{"formula": "HfTaTe", "sg": "P4/nmm", "xc": "r²SCAN", "root-mean-square Fermi velocity [10⁵ m/s]": 3.69, "difference between the highest and the lowest plasma frequency in r2SCAN [eV]": 1.90}
{"formula": "monoclinic SrIr2S4", "sg": "C2/m, #12", "xc": "r²SCAN", "calculated least direct gap [eV]": 1.50}
{"formula": "Ca2BeN2", "sg": "I4/mmm", "xc": "r²SCAN", "volume [Å³/atom]": 14.4}
{"formula": "rhombohedral Lu2ThS", "sg": "R-3m, #166", "xc": "GGA-PBEsol", "resistivity at 300 K of a square wire 8 nm wide [μΩ cm]": 44.0}
{"formula": "rhombohedral Na3AuCd2S2", "sg": "R-3m, #166", "xc": "GGA-PBE", "density [g/cm³]": 4.90, "energy above competing phases [meV/atom]": 52, "cohesive energy [eV/atom]": 2.44, "states at Fermi level [per eV per atom]": 0.11}
{"formula": "DyBi2O4I", "sg": "P4/mmm", "xc": "r²SCAN", "density [g/cm³]": 8.65, "energy above competing phases [meV/atom]": -57}
{"formula": "monoclinic Be(N3)Cl", "sg": "C2/m, #12", "xc": "r²SCAN", "electronic permittivity": 2.69}
{"formula": "LuCdCCl", "sg": "P-3m1", "xc": "r2SCAN+rVV10", "formation energy [eV/atom]": -0.83}
{"formula": "orthorhombic SrHgSn2O6", "sg": "Pmn21, #31", "xc": "r²SCAN", "volume [Å³/atom]": 12.9}
{"formula": "orthorhombic gallium sesquiselenide", "sg": "Imm2, #44", "xc": "HSE", "volume [Å³/atom]": 25.6, "observed": "Ga2Se3 (Cc): volume 24.56 Å³/atom (diffraction)"}
{"formula": "tetragonal PbC4O4 (lead(II) squarate)", "sg": "P4/mmm, #123", "xc": "r²SCAN", "formation energy [eV/atom]": -0.64}
{"formula": "hexagonal In3NbMo2S6", "sg": "P-62m, #189", "xc": "r²SCAN", "share of sunlight that a flat surface absorbs [%]": 51, "plasmonic quality −ε1/ε2 at 633 nm": 0.00, "reflectance at 633 nm [%]": 31, "transmittance of daylight through a film 10 nm thick [%]": 39}
{"formula": "tetragonal NaSrP", "sg": "P4/nmm, #129", "xc": "r2SCAN+rVV10", "magnetic moment [μB/atom]": 0.00}
{"formula": "orthorhombic Li2Ga", "sg": "Cmcm, #63", "xc": "r²SCAN", "formation energy [eV/atom]": -0.32, "observed": "formation enthalpy -73.8 kJ/mol, or -0.255 eV per atom (by direct reaction calorimetry)"}
{"formula": "tetragonal Li2CuBN2", "sg": "P42/mnm, #136", "xc": "HSE06, of the electrons alone, at long wavelengths", "birefringence": 0.118, "refractive index": 2.200}
{"formula": "K2S3", "sg": "Cmc21", "xc": "r2SCAN+rVV10", "calculated Kane energy of the transition across the least direct gap [eV]": 0.17}
{"formula": "monoclinic PON (phosphoryl nitride)", "sg": "Cc, #9", "xc": "HSE", "calculated least direct gap [eV]": 7.22, "density [g/cm³]": 2.64, "energy above competing phases [meV/atom]": -53}
{"formula": "CdI2-type calcium diiodide", "xc": "r²SCAN", "magnetic moment [μB/atom]": 0.00}
{"formula": "trigonal BaMg2N2", "sg": "P-3m1, #164", "xc": "DD-r2SCANH with spin-orbit coupling", "excess of the least direct gap over the band gap by DD-r2SCANH [eV]": 0.33}
{"formula": "cubic Cs2PdF6", "sg": "Fm-3m, #225", "xc": "HSE", "calculated band gap [eV]": 4.56}
{"formula": "Zr2CCl2", "sg": "R-3m", "xc": "r2SCAN+rVV10", "formation energy [eV/atom]": -1.79}
{"formula": "orthorhombic CdSnP2 (cadmium tin diphosphide)", "sg": "Pna21, #33", "xc": "r²SCAN", "volume [Å³/atom]": 25.5}
{"formula": "cubic Ti6OsSb", "sg": "Pm-3, #200", "xc": "r²SCAN", "remark": "the magnetic order is undecided", "largest atomic moment [μB]": 0.06, "magnetisation [T]": 0.04, "size of the spin polarisation at Fermi level [%]": 2, "lead of parallel spins over the best other order [meV per magnetic atom]": 0.0}
{"formula": "monoclinic CdSiSe2S", "sg": "C2/m, #12", "xc": "r²SCAN", "calculated band gap [eV]": 2.63}
{"formula": "monoclinic Hg2SO4 (dimercury sulfate)", "sg": "C2, #5", "xc": "HSE", "static dielectric constant": 11.1}
{"formula": "rhombohedral Al2WO6", "sg": "R3, #146", "xc": "r2SCAN+rVV10", "formation energy [eV/atom]": -2.79}
{"formula": "RaSrSb", "sg": "I4/mmm", "xc": "r2SCAN+rVV10", "formation energy [eV/atom]": -1.04}
{"formula": "Ca(SCN)2", "sg": "P-421m", "case": "gap: HSE06, wavelength: 546, thickness: 500", "xc": "r2SCAN with independent particles and HSE06's gap", "electronic permittivity by independent particles": 3.88}
{"formula": "ScI3", "sg": "P63/mmc", "xc": "G0W0@r2SCAN (with r2SCAN's spin-orbit coupling added)", "calculated least direct gap by G0W0 with spin-orbit coupling [eV]": 3.39, "calculated excess of the least direct gap over the band gap by G0W0 with spin-orbit coupling [eV]": 0.00}
{"formula": "trigonal GaSbCl", "sg": "P-3m1, #164", "xc": "r²SCAN", "electronic permittivity by r2SCAN": 7.76}
{"formula": "rhombohedral ordered In0.25Al0.75P", "sg": "R3m, #160", "xc": "r2SCAN+rVV10", "electron effective mass [m_e]": 0.35}
{"formula": "orthorhombic BaThO3 (barium thorium oxide)", "sg": "Pnma, #62", "xc": "r²SCAN", "electronic permittivity": 4.00, "lowest optical vibration at Γ [cm⁻¹]": 65, "highest vibration at Γ, with the longitudinal shift [cm⁻¹]": 684, "mean frequency of the polar vibrations [cm⁻¹]": 128}